| compound | space group | method | remark | result | experiment |
|---|---|---|---|---|---|
| Si4OCl4 | Amm2 | r2SCAN+D4 with independent particles and HSE06's gap | - | polarization anisotropy of the absorption onset 2.27 eV | - |
| Na2PtH6 | Fm-3m | r2SCAN+rVV10 | - | average volume per atom 10.4 Å^3/atom | - |
| L21 Co2MnGa | - | r2SCAN | - | magnetic moment per atom 1.10 μB/atom | saturation moment per atom = 1.018 μB (single crystal, 5 K, SQUID magnetometry) |
| PbSn2Br6 | C2/m | r2SCAN, of the electrons alone | - | double refraction 0.251; RI 2.328 | - |
| rhombohedral KAsF6 | R-3 | r2SCAN | - | computed direct band gap 6.66 eV | - |
| Zr6RuAs2 | P-62m | a learned potential, at 300 K with vibrations, on a structure that the potential relaxed and DFT didn't | - | V(300 K) from an ML potential including phonons 19.70 Å^3/atom | - |
| NaLiS | P4/nmm | HSE06 | - | computed E_gap 4.28 eV | - |
| monoclinic Sr2CdWO6 | - | DD-r2SCANH with spin-orbit coupling | - | offset of the lowest direct gap above the band gap computed with DD-r²SCANH 0.05 eV | - |
| La2C2S | C2/m | r2SCAN | - | crystal density 5.40 g cm⁻³; energy relative to competing phases -65 meV per atom; energy of cohesion 6.44 eV per atom; N(EF) 0.39 per eV per atom | - |
| AgCd2NbF6 | P-31m | r2SCAN, from the optical spectrum | - | plasma frequency ωp of the free electrons 4.74 eV | - |
| BaAg2S2 | P-3m1 | a calculation of masses (PBEsol's bands fitted to HSE06's, with spin-orbit coupling) | - | average hole effective mass (HSE06) 0.77 m_0; valence-band Nv*K* at the HSE06 level 1.6; density of states effective mass of holes calculated with the HSE06 hybrid functional 1.05 m_0; hole mass mh along the lowest-mass direction with the HSE06 hybrid functional 0.68 m_0; mh* in the heaviest direction (HSE06) 1.03 m_0; min[E_VB1(k) − E_VB2(k)] for the top two valence bands near the VBM (HSE06) 0.00 eV | - |
| HfSnS3 | Cmc2_1 | r2SCAN+rVV10 | - | crystal density 5.72 g cm⁻³; energy relative to competing phases 41 meV per atom; energy of cohesion 5.14 eV per atom | HfSnS3 (orthorhombic, Pnma): density = 5.578 g/cm³ (calculated from X-ray cell) |
| Ti2TaIn | P4/mmm | anisotropic Eliashberg theory in PBEsol | - | superconducting critical temperature Tc (anisotropic Migdal–Eliashberg) 1.7 K | - |
| AlO(OH) | Pmn21 | r2SCAN | - | static εr 9.4 | - |
| Ca3Ge3Te2S4 | P-3m1 | r2SCAN with independent particles and HSE06's gap | - | maximum theoretical power conversion efficiency (PCE) of a solar absorber layer 50 nm thick 23.3 % | - |
| Li2La3O6 | Fmmm | r2SCAN | the magnetic order is undecided | magnetic moment per atom 0.00 μB/atom | - |
| CaTiO3 | R-3 | r2SCAN | - | crystal density 3.73 g cm⁻³; energy relative to competing phases 49 meV per atom; energy of cohesion 6.46 eV per atom | CaTiO3 (orthorhombic perovskite, Pnma): density = 4.03 g/cm³ |
| MgGa2SiN4 | I-42m | HSE06 | - | average volume per atom 10.9 Å^3/atom | - |
| PrRuC2 | Amm2 | PET-OMat | - | thermal pressure coefficient at 300 K from a machine-learning potential 4.86 MPa/K | - |
| Cs3LiAg2Te3 | Amm2 | r2SCAN+rVV10 | - | static εr 7.9 | - |
| Na2SrPt3H9 | P-3m1 | r2SCAN | - | crystal density 8.05 g cm⁻³; energy relative to competing phases 46 meV per atom; energy of cohesion 3.27 eV per atom; N(EF) 0.12 per eV per atom | - |
| BiNbO4 | C2/c | r2SCAN | - | crystal density 7.26 g cm⁻³; energy of cohesion 5.63 eV per atom | BiNbO4 (phase not stated): density = 7.297 g/cm³ (from XRD lattice parameters) |
| Li2CuAl3 | P6_3/mmc | r2SCAN | - | E_f -0.16 eV per atom | - |
| BiCl3 | Immm | r2SCAN+rVV10 | - | magnetic moment per atom 0.00 μB/atom | - |